Computed values

triclinic BaAl2SiSe6 (P1, No. 1), -1.2% biaxial strain in the (010) plane by r²SCAN -> calculated E_gap 2.73 eV
tetragonal RbMgAgTe2 (I-4m2, No. 119), +0.5% uniaxial strain along [001] by G0W0+BSE -> refractive index n at 589 nm with electron-hole interaction 2.664
Rb2GeF2Cl4 (C2/m) by r²SCAN -> volume 25.4 Å³/atom
stannite Ag2ZnSiSe4 (I-42m) by GGA-PBEsol -> ΔEf -0.32 eV per atom
delafossite cuprous aluminate (R-3m, No. 166), +2% biaxial strain in the (10-10) plane by r²SCAN-L -> volume 10.3 Å³/atom [lab value: unstrained CuAlO2 (R-3m): volume = 10.04 Å³/atom (diffraction)]
Cr8MgGa (P-1) by SCAN -> DOS near EF (about ±0.4 eV) 0.740 states/eV per atom
fergusonite lutetium niobate (C2/c, No. 15) by vdW-DF2 -> calculated E_gap 3.57 eV
monoclinic AgZn2AlSe3S (Cm, No. 8) by PET-MAD-S 1.6 (machine-learned potential) -> bulk modulus B 60 GPa
trigonal ordered Cd0.2Zn0.8Te (P3m1, No. 156), +1% biaxial strain in the (0001) plane by r²SCAN+rVV10 -> energy difference ΔE with respect to the unstrained lattice 1.793 meV/atom, avg. in-plane stress (+ = tension) 0.963 GPa
trigonal ZrVN (P3m1, No. 156) by GGA-PBEsol -> bulk modulus B 198 GPa
Ag2MgHgF6 (R-3) by G0W0+BSE -> binding energy Eb of the lowest-energy direct exciton 0.888 eV
monoclinic ordered FeAl1.5Ga0.5 (C2, No. 5), -1% biaxial strain in the (001) plane by GGA-PBEsol -> volume 12.4 Å³/atom
tetragonal Nb2PtAu (I4/mmm, No. 139) by PET-OMat-S (machine-learned potential) (remark: without LO-TO splitting) -> highest phonon wavenumber at q = 0 (without LO–TO splitting) 205 cm⁻¹
WAlN2 (P3m1) by HSE06 -> lowest zone-center optical phonon frequency (negative if imaginary) 177.1 cm⁻¹
tetragonal TiVN (P4/mmm, No. 123) by PBEsol+SOC -> DOS near EF (about ±0.2 eV) 0.780 states/eV per atom, average Fermi velocity 2.759 10⁵ m/s
GaSb2BAs4 (P3m1), on the lattice of GaAl2BAs4 by HSE06 -> calculated E_gap 0.00 eV
Ga2Al2P3Sb (P3m1) by r²SCANh -> calculated E_gap 0.64 eV
CuAuAg4 (C2/m) by LDA (remark: without LO-TO splitting) -> highest phonon wavenumber at q = 0 (without LO–TO splitting) 218 cm⁻¹
monoclinic Ni8AgAu (P2/m, No. 10) by r²SCAN -> ΔEf 0.18 eV per atom
monoclinic Cu2Al2SeSTe2 (C2, No. 5) by r²SCAN -> calculated smallest valence-to-conduction band gap at the same k-point 1.178 eV
tetragonal Ba3Ti2O7 (I4/mmm, No. 139) by SevenNet-0+D3(BJ) (machine-learned potential) -> volume 14.4 Å³/atom
tetragonal LaZrTaO6 (P42nm, No. 102) by r²SCAN+rVV10 -> ΔEf -3.50 eV per atom
rhombohedral B2Ga2Al3P7 (R3m, No. 160) by HSE06 -> calculated E_gap 1.82 eV
trigonal HgMg3Se3Te (P3m1, No. 156), +1.2% biaxial strain in the (11-20) plane by HSE06 -> volume 29.0 Å³/atom